First-principles data

## Ag₂GeS₃ (Cc, monoclinic)
HSE06 results
calculated bandgap: 1.3 eV
observed: Ag2GeS3 (Cmc21): band gap 1.98 eV (optical absorption edge)

## Cd₂ZnTe₃ (Imm2, orthorhombic)
PBE results
calculated bandgap: 0.9 eV

## Cu3Au2Ag3Sn4 (P2/m)
PBE results
near-Fermi-level density of states (DOS, window half-width ≈ 0.4 eV): 0.360 states/eV per atom

## HfZrO₄ (Pmmn, orthorhombic)
PBE results
cell volume per atom: 11 Å³ per atom

## RuNiGe₄ (R3̄m, rhombohedral)
r²SCAN results
near-Fermi-level density of states (DOS, window half-width ≈ 0.2 eV): 0.438 states/eV per atom

## Al₄Hf₃C₆ (R3̄m, rhombohedral), -0.75% biaxial strain in the (0001) plane
PET-OMAD-S (machine-learned potential) results
E(ε) − E(0): 1.951 meV atom⁻¹
average in-plane stress (tensile positive): -3.535 GPa

## FeS₂ (Pnnm, orthorhombic), on the lattice of FeSe2
PBEsol results
calculated bandgap: 0.4 eV

## Ge3Si3N8 (Cc)
PBEsol results
a-axis lattice constant: 8.031 angstrom
length of lattice vector b: 13.84 angstrom
unit-cell parameter c: 5.778 angstrom
density ρ: 4.284 g cm⁻³
mean nearest-neighbour distance: 1.769 angstrom
β (conventional cell): 90.12 °

## Pt₂GeSi (Cm, monoclinic)
LDA results
⟨dNN⟩ (Pt site, 10-fold coordination): 2.686 angstrom

## Ag₂YInS₄ (I4̄, tetragonal)
SevenNet-l3i5 (machine-learned potential) results
single-crystal elastic constant C44: 15.02 GPa
νH: 0.398
polycrystalline longitudinal sound velocity: 3.814 km s⁻¹
S-wave velocity of the polycrystalline material: 1.568 km s⁻¹
Debye temperature from elastic constants: 177.2 K

## Li₂MnF₆ (P3̄m1, trigonal)
PBE results
magnetic moment: 0.3 μ_B/atom

## Heusler LuCu₂In (Fm3̄m, cubic), at 15 GPa
PBE results
near-Fermi-level density of states (DOS, window half-width ≈ 0.2 eV): 0.309 states/eV per atom
Fermi velocity averaged over the Fermi surface: 7.050 10⁵ m/s

## CdI₂, nanosheet
LDA results
ionization energy: 6.4 eV

## CaMgCo2Al8 (Cmmm), +1% biaxial strain in the (001) plane
PBE results
cell volume per atom: 18 Å³ per atom

## Au2AgSn (Amm2), +1.5% uniaxial strain along [001]
PBEsol results
a-axis lattice constant: 4.730 angstrom
length of lattice vector b: 5.891 angstrom
unit-cell parameter c: 10.58 angstrom
density ρ: 13.98 g cm⁻³
mean nearest-neighbour distance: 2.899 angstrom
smallest first-neighbour distance of gold: 2.885 angstrom

## TiNb₃Ru₄ (P4/mmm, tetragonal)
PBE results
formation energy from the elements: -0.3 eV per atom

## Ba₂PbSnF₈ (P4mm, tetragonal)
PBE+D3(BJ) results
cell volume per atom: 18 Å³ per atom

## rutile (TiO₂)
PBE+U results
remark: doubtful: it includes the strain energy of another functional's geometry
energy relative to the Pnma phase: -94.86 meV atom⁻¹

## GdCo2Si2 (I4/mmm)
PBE results
cell volume per atom: 15 Å³ per atom

## TlMnNiF₆ (Imma, orthorhombic)
PBE+U results
formation energy from the elements: -2.5 eV per atom

## Ba₂TiMoO₆ (Fm3̄m, cubic)
PBE results
near-Fermi-level density of states (DOS, window half-width ≈ 0.2 eV): 0.355 states/eV per atom

## chalcopyrite AgAlSe₂ (I4̄2d, tetragonal), on the lattice of AgGaSe2
MACE-MPA-0 (machine-learned potential) results
lowest Γ-point phonon frequency excluding acoustic modes (imaginary reported as negative): 26.84 1/cm

## AsI₃ (R3̄, rhombohedral)
PBE+D3(BJ) results
lowest Γ-point phonon frequency excluding acoustic modes (imaginary reported as negative): 43.01 1/cm
direction-averaged optical dielectric constant: 8.650
long-wavelength refractive index n∞ averaged over polarisation directions: 2.941
birefringence (ne − no): -0.455
observed: electronic permittivity 4.8 (in the basal plane), refractive index 2.59 (hexagonal, at 589 nm, in the basal plane, approximate)

## PtNi₂TeO₆ (R3, rhombohedral)
PBE results
electron band mass: 2.48 mₑ